Simulation summary

Q: What does WC give for MgCd2HgSe4 (Cm, #8) (remark: doubtful: it includes the strain energy of another functional's geometry)?
A: The ΔHf is -0.64 eV atom⁻¹.

Q: What does HSE06 give for the (010) surface of HfTiO4 (Pc) (4.7 Å film)?
A: The electron affinity χ is 3.41 eV.

Q: What does RPBE give for a (001) slab of MgCuAs (P4/nmm, #129) (6.3 Å film) (remark: doubtful)?
A: The work function Φ is 3.30 eV.

Task: estimate the r²SCAN result for a (001) slab of epsilon-FeSi-type NiSi (6.8 Å film).
Answer: work function Φ 4.67 eV
In the lab, NiSi (Pnma) shows a work function of 4.84 eV (approximate value).

Task: estimate the PBEsol result for a (10-10) slab of hexagonal CdTe (11.9 Å film).
Answer: average nearest-neighbor distance 2.772 angstrom, slab thickness d between the centres of the outermost atoms 9.823 angstrom and smallest interatomic separation 2.707 angstrom

Task: estimate the PBEsol result for Zn substituting for In (next to 1 As and 3 P) in In3P2As (P3m1) (8.33% Zn).
Answer: calculated widest gap in the density of states around EF 0.315 eV and calculated energy gap between occupied and unoccupied states 0.000 eV

Q: What does HSE06 give for a (11-20) slab of ordered Cd0.5Zn0.5Te (P3m1, #156) (6.7 Å film)?
A: The electron affinity χ is 3.30 eV.

Q: What does LDA give for CdMg2Zn2Te5 (Pm, #6) (remark: doubtful: it includes the strain energy of another functional's geometry)?
A: The ΔHf is -0.54 eV atom⁻¹.

Task: estimate the PBEsol result for a (110) slab of CsCl-type VFe (4.0 Å film).
Answer: magnetic moment per atom 0.01 Bohr magnetons per atom

Q: What does LDA+U give for Zn substituting for Ga in InGaSe2 (P-3m1) (under -1.2% of biaxial strain in the (0001) plane, 1 in 8) (remark: doubtful)?
A: The total spin magnetic moment of the cell is 0.001 μB and the largest single-site spin moment (m_max) is 0.000 μB.

Q: What does SevenNet-0 (machine-learned potential) give for a (010) slab of AlNbO4 (Pbcn, #60) (16.9 Å film)?
A: The surface energy σ is 1.02 J m-2.

Task: estimate the PBEsol result for the neutral Sc vacancy in ScNbB2 (Pmc2_1, #26) (32-atom cell).
Answer: electronic density of states near the Fermi level (within about 0.4 eV) 0.548 states/eV per atom

Q: What does PBEsol give for a neutral Ni antisite on the Ge site (next to 4 Hf, 4 Ni and 1 Pd) in HfPdNi2Ge2 (P4mm, #99) (24-atom cell)?
A: The average outward displacement of the defect's nearest neighbors is -0.069 angstrom and the max. displacement of host atoms is 0.165 angstrom.

Task: estimate the PBE result for SnGe2SeTe2 (P3m1, #156).
Answer: lattice constant a 4.234 angstrom, lattice parameter c 10.87 angstrom, D_calc 5.889 g/cm³, average nearest-neighbor distance 2.857 angstrom and smallest interatomic separation 2.854 angstrom

Q: What does PBEsol give for chalcopyrite CuInSe2 (I-42d)?
A: The cell volume per atom is 24.1 A^3/atom.
Experimentally, it has a volume of 24.24 Å³/atom (diffraction).

Task: estimate the PBE+D3(BJ) result for an isolated sheet of 2H-SnS2 (3 layers).
Answer: ionization potential 6.67 eV
As measured, SnS2 (P-3m1) has an ionisation energy of 6.54 eV.

Q: What does rSCAN give for HfTiMoN3 (Pm, #6)?
A: The electronic density of states near the Fermi level (within about 0.4 eV) is 0.287 states/eV per atom.

Task: estimate the LDA result for the (001) surface of Fe2Ni3 (Immm) (19.0 Å film).
Answer: electronic density of states near the Fermi level (within about 0.2 eV) 0.969 states/eV per atom, spin polarisation near the Fermi level -65.88 % and largest single-site spin moment (m_max) 2.678 μB

Q: What does r²SCAN give for a (100) slab of tetragonal GeO2 (11.1 Å film)?
A: The electron affinity χ is 5.88 eV.

Q: What does PBEsol give for a (100) slab of rutile VO2 (11.5 Å film)?
A: The electronic density of states near the Fermi level (within about 0.2 eV) is 0.478 states/eV per atom, the spin polarisation near the Fermi level is 86.42 % and the largest single-site spin moment (m_max) is 1.239 μB.

Q: What does PBE+D3(BJ) give for an isolated sheet of Hf2ZrS3Se3 (Cm, #8) (2 layers)?
A: The calculated direct gap Eg,dir is 0.723 eV.

Q: What does PBE give for a (100) slab of ordered Si1.5Ge0.5C (Imm2, #44) (7.8 Å film) (remark: doubtful: it includes the strain energy of another functional's geometry)?
A: The surface energy σ is 1.41 J m-2.

Task: estimate the PBE result for a (110) film of TiO2 (about 10 Å thick, with S for the outermost O).
Answer: work function Φ 5.75 eV

Task: estimate the r²SCAN result for Sc3AlIn2N6 (C2/m, #12).
Answer: D_calc 5.795 g/cm³, average nearest-neighbor distance 2.201 angstrom, lattice constant a 16.53 angstrom, cell parameter along the b axis 3.178 angstrom, lattice parameter c 5.492 angstrom and ∠(a, c) of the conventional cell 109.2 °